Calculated properties

PET-OMAD-S (machine-learned potential) predicts that NbSi7C4Ge4 in P3m1 has a formation energy of 0.19 eV/atom.

In the lab, SiC (3C, F-43m) shows a formation enthalpy of -66.9 kJ/mol, or -0.347 eV/atom (300 K). PBE gives 21R-carborundum a formation energy of -0.27 eV/atom.

MACE-MPA-0 (machine-learned potential) gives GaAl2AsSb2 in P3m1 a formation energy of -0.24 eV/atom.

LDA gives InGa2AsSb2 in #119 a formation energy of -0.12 eV/atom.

MACE-MPA-0 (machine-learned potential) predicts that Fe3Cu4In in #47 has a formation energy of 0.16 eV/atom.

PBE predicts that MgCd3Zn2O6 in #156 (P3m1 chemical order, 0% hetero-pairs) has a formation energy of -1.38 eV/atom.

PBEsol gives ordered Al0.25Ga0.75Bi in #215 a formation energy of 0.07 eV/atom.

PBE+D3 predicts that ordered InSe0.75S0.25 in #156 has a formation energy of -0.55 eV/atom.

PBE+U gives Cs2Mn4Zn2O7 in P42/mnm a formation energy of -1.76 eV/atom.

Measurements on ZrO2 (phase not stated) find a formation enthalpy of -1100.8 kJ/mol, or -3.803 eV/atom (298 K). r²SCAN predicts that rutile-type zirconium oxide (remark: doubtful: it includes the strain energy of another functional's geometry) has a formation energy of -3.74 eV/atom.

WC predicts that WTiSSe3 in #156 (remark: doubtful: it includes the strain energy of another functional's geometry) has a formation energy of -0.85 eV/atom.

In experiments on TiCu (P4/nmm), the formation enthalpy is -22.2 kJ/mol, or -0.115 eV/atom (powder, calorimetry). PBEsol gives TiCu in #156 a formation energy of 0.09 eV/atom.

BLYP gives Y4AlN5 in R-3m a formation energy of -1.77 eV/atom.

SevenNet-l3i5 (machine-learned potential) predicts that AgGaSeTe in #187 (remark: doubtful: it includes the strain energy of another functional's geometry) has a formation energy of -0.07 eV/atom.

PBEsol gives AlB3N2P2 in Amm2 a formation energy of -0.23 eV/atom.

PET-OMat-S (machine-learned potential) gives ZrSc5N6 in #12 a formation energy of -1.98 eV/atom.

PBE predicts that TaV2N3 in #187 has a formation energy of -1.12 eV/atom.

r²SCAN predicts that Al6N5P in Cm has a formation energy of -1.33 eV/atom.

revPBE predicts that PdCo3Si4 in #6 has a formation energy of -0.44 eV/atom.

PBE predicts that MgSn2Zn3Se6 in #157 (remark: doubtful: it includes the strain energy of another functional's geometry) has a formation energy of -0.54 eV/atom.

r²SCAN gives BiAlO3 in P4mm (remark: doubtful: it includes the strain energy of another functional's geometry) a formation energy of -2.31 eV/atom.

AM05 gives ZrPb2O in #65 (remark: doubtful: it includes the strain energy of another functional's geometry) a formation energy of -0.45 eV/atom.

PBEsol predicts that Ta3TiC4 in #65 has a formation energy of -0.77 eV/atom.

PBE predicts that RbAlF4 in P4/mmm has a formation energy of -3.33 eV/atom.

PET-MAD-S 1.6 (machine-learned potential) predicts that SbTe3 in #160 has a formation energy of 0.09 eV/atom.

PBEsol gives MoVB2 in #109 (remark: doubtful: it includes the strain energy of another functional's geometry) a formation energy of -0.78 eV/atom.

r²SCAN predicts that WVN2 in #44 (remark: doubtful: it includes the strain energy of another functional's geometry) has a formation energy of -0.88 eV/atom.

LDA gives ZrSiC2 in #8 a formation energy of -0.12 eV/atom.

PBE gives IrCo2Ni in P3m1 a formation energy of 0.06 eV/atom.

LAK gives VCuBr2F in #10 (remark: doubtful: it includes the strain energy of another functional's geometry) a formation energy of -1.47 eV/atom.

vdW-DF-cx predicts that MgGeO2 in #99 has a formation energy of -1.76 eV/atom.

Experimentally, Y2O3 (cubic, Ia-3) has a formation enthalpy of -1905 kJ/mol, or -3.949 eV/atom (thermochemical tables). r2SCAN+rVV10 gives monoclinic yttrium(III) oxide in #12 (remark: doubtful: it includes the strain energy of another functional's geometry) a formation energy of -3.96 eV/atom.